{"compound": "B2 NiAl", "method": "r2SCAN", "remark": "without LO-TO splitting", "highest optical phonon frequency at Γ [cm^-1]": 310}
{"compound": "TiBiSc2O6", "space_group": "R32", "method": "LDA", "remark": "doubtful", "density of states within about 0.2 eV of the Fermi energy [states/eV per atom]": 0.412, "spin polarisation of the electronic states near the Fermi level [%]": 1.48}
{"compound": "zinc-blende CdS", "space_group": "F-43m", "system": "at 4 GPa", "expt.": "CdS (F-43m) at ambient pressure: volume 24.81 Å³/atom (diffraction)", "method": "r2SCAN", "cell volume per atom [Å³ per atom]": 24}
{"compound": "InCuAl2O4", "space_group": "P-6m2", "method": "LDA", "cell volume per atom [Å³ per atom]": 10}
{"compound": "SeSi3O8", "space_group": "C2", "method": "HSE06@PBE", "calculated smallest direct gap [eV]": 5.521}
{"compound": "Ge2MoCrTe6", "system": "sheet", "method": "PBEsol", "EA [eV]": 4.8}
{"compound": "HfPtS2Se2", "space_group": "Pm", "system": "+6.75% [010]/[100] shear strain", "method": "HSE06@PBE", "calculated band gap [eV]": 0.8}
{"compound": "Fe3GeS4O", "space_group": "P-6m2", "method": "PBEsol", "remark": "doubtful: it includes the strain energy of another functional's geometry", "formation energy per atom [eV per atom]": -0.2}
{"compound": "Ge3Si3N8", "space_group": "Imm2", "system": "+0.75% biaxial strain in the (100) plane", "method": "PBE", "electron band mass [m0]": 0.38}
{"compound": "PbHgSSe", "space_group": "P-6m2", "method": "PBE+D3(BJ)", "density of states within about 0.2 eV of the Fermi energy [states/eV per atom]": 0.191}
{"compound": "ScYAl2N4", "space_group": "Pm", "method": "PBE", "calculated smallest direct gap [eV]": 2.611}
{"compound": "ordered Zn0.75Cd0.25Te", "space_group": "P-43m", "method": "PBEsol", "Poisson's ratio from the Hill-averaged bulk and shear moduli": 0.310, "longitudinal sound velocity vl (polycrystalline) [km s⁻¹]": 3.629, "vt (polycrystal) [km s⁻¹]": 1.904, "Debye temperature ΘD from the average sound velocity [K]": 205.8}
{"compound": "La2Co9Al16", "space_group": "Immm", "method": "PBE", "cell volume per atom [Å³ per atom]": 15}
{"compound": "LuYO2F2", "space_group": "R3m", "method": "PBEsol", "formation energy per atom [eV per atom]": -3.9}
{"compound": "cubic ZrO2", "space_group": "Fm-3m", "expt.": "ZrO2 (cubic, Fm-3m): bulk modulus 239 GPa (film, nanostructure, nanocrystalline, 5-10 nm grains, stabilizer-free, derived from indentation, nanoindentation)", "method": "r2SCAN", "bulk elastic modulus [GPa]": 257}
{"compound": "L12 Fe3Al", "method": "EAM (force field)", "remark": "without LO-TO splitting", "highest optical phonon frequency at Γ [cm^-1]": 281}